Calculated properties

When MoFe6Co (P-6m2) is calculated with MACE-MPA-0 (machine-learned potential), the bulk modulus B is 81 GPa.

We ran PET-OMat-S (machine-learned potential) on TiNbSi4 (Amm2) and found that its bulk modulus B is 144 GPa.

When TaBGe2 (No. 156) is calculated with PET-OMat-S (machine-learned potential), the bulk modulus B is 94 GPa.

When PdCuSn2 (No. 58) is calculated with MACE-MPA-0 (machine-learned potential), the bulk modulus B is 84 GPa.

When In5BN6 (No. 157) is calculated with PET-MAD-S 1.6 (machine-learned potential), the bulk modulus B is 166 GPa.

When ZnAlPS (No. 160) is calculated with PET-OMAD-S (machine-learned potential), the bulk modulus B is 78 GPa.

We ran optB88-vdW on Ag and found that its bulk modulus B is 97 GPa. Experimentally, Ag (Fm-3m) has a bulk modulus of 101 GPa (fcc, 298 K).

We ran SevenNet-0 (machine-learned potential) on FePtPd3Ni3 (No. 115) and found that its bulk modulus B is 189 GPa.

We ran DFT (PBE) on Ba4Se3O (No. 221) and found that its bulk modulus B is 39 GPa.

When InP (P63/mmc) is calculated with GFN1-xTB (tight binding), the bulk modulus B is 91 GPa. Experiment gives InP (F-43m) a bulk modulus of 71 GPa (from measured elastic constants).

When Ba2NbSnO6 (No. 123) is calculated with MACE-MPA-0 (machine-learned potential), the bulk modulus B is 108 GPa.

We ran SevenNet-l3i5 (machine-learned potential) on ordered Ta0.25Nb0.75Co2 (No. 160) and found that its bulk modulus B is 226 GPa.

We ran PBE+rVV10L on Sc3GaC (No. 221) and found that its bulk modulus B is 103 GPa.

We ran r2SCAN meta-GGA on Cu2GaAlO4 (No. 164) and found that its bulk modulus B is 181 GPa.

We ran DFT-LDA on ε-HfH2 (No. 139) and found that its bulk modulus B is 167 GPa.

We ran MACE-MPA-0 (machine-learned potential) on TiRuIr2O8 (Pmmm) and found that its bulk modulus B is 223 GPa.